Simulation summary

InAlSe2S (P61)
functional: r2SCAN+rVV10
density ρ: 4.38 g cm⁻³
energy above the lowest-energy combination of other phases: 13 meV per atom
cohesive energy Ec: 3.89 eV/atom

Ba2PdMoTe4 (P21/m)
functional: DFT (r2SCAN)
net spin moment: 0.0 μB per atom

MgCu2-type SrPt2
functional: DFT (r2SCAN)
net spin moment: 0.0 μB per atom

AlB2-type YSi2
functional: the learned potential PET-MAD, at its own relaxed structure and not DFT's
volume after relaxation with a machine learning potential: 19.19 Å³/atom
formation energy from a machine learning potential at its own optimized geometries: -0.559 eV/atom
energy relative to competing phases from a machine-learning potential at its own optimized geometries: 86 meV per atom
measured: volume 17.71 Å³/atom (diffraction)